Calculated properties

Within r2SCAN, Cd incorporated on the Ga sublattice (Cd_Ga) in GaRh4Sc3 (R-3m, no. 166) (1 out of 4) is found to have a ΔE_sub of 1.0 eV.

A neutral Al-on-Co antisite (site 1 of 3) in IrCo5Al2 (Amm2) (32-atom cell) was studied in r2SCAN, where its avg. 1NN radial relaxation around the defect (+ outward, − inward) equals 0.017 Å and its largest displacement of a host atom equals 0.569 Å.

Within r2SCAN, the (010) surface of Cs2Al2P2S (C2/m) (9.9 Å film) is found to have a CBM depth below vacuum of 1.8 eV.

Within PBEsol, NiPtSb4 (P2/m, no. 10) is found to have a ΔH_f of -0.3 eV/atom.

Ru3CuAl2 (P-3m1) was studied in HSE12s, where its calculated band gap equals 0.0 eV.

Within HSE06, an AgPS4Zn(100) slab (I-4, no. 82) (11.3 Å thin film) is found to have a calculated minimum direct band gap of 3.660 eV. Experimentally, bulk AgPS4Zn (Pna21) has a band gap of 2.76 eV (powder, optical gap).

Within r2SCAN, a neutral Pd antisite on the Nb site (Pd_Nb) in BiNb2Pd9 (P4/mmm, no. 123) (periodic cell with 24 atoms) is found to have an electronic density of states near the Fermi level (within about 0.4 eV) of 0.496 states/eV per atom.

Within MACE-MPA-0 (machine-learned potential), KPdH (Cmcm) is found to have a ΔH_f of -0.2 eV/atom.

Within HSE06, Br4Pb6Se3Te (P1, no. 1) (remark: doubtful: it includes the strain energy of another functional's geometry) is found to have a mixing enthalpy with respect to C2/m Pb3Te2Br2 and C2/m Pb3Se2Br2 of 4.417 meV/atom.

Within HSE06, an AuPt2(110) slab (I4/mmm, no. 139) (9.9 Å thin film) is found to have an E_vac − E_F of 5.6 eV.

a CCo4Fe2Ge2(101) slab (I4/mmm, no. 139) (16.5 Å thin film) was studied in PBEsol, where its electronic density of states near the Fermi level (within about 0.2 eV) equals 0.958 states/eV per atom, its spin polarisation near the Fermi level equals -13.20 % and its maximum local spin moment equals 2.053 μ_B.

The (11-20) surface of KAgF6 (R-3m) (3.8 Å film) was studied in LDA, where its surface formation energy equals 0.3 J/m^2.

Within PBEsol, ordered Mg0.25Zn0.75WO4 (C2, no. 5) is found to have a volume of 11 A^3/atom.

S substituting for Te in GaBiTe2 (R-3m) (1 in 14) was studied in rev-vdW-DF2 (remark: doubtful: it includes the strain energy of another functional's geometry), where its ΔE_sub equals -0.3 eV.

Within AM05, the (110) surface of VCo3Ga2 (P4/mmm) (5.7 Å film) is found to have a magnetic moment per atom of 0.2 μ_B/atom.

A neutral Mg vacancy in MgScAu4Al2 (R-3m) (32-atom cell, from the pure elements) was studied in PET-OMat-S (machine-learned potential), where its E_form equals 1.1 eV.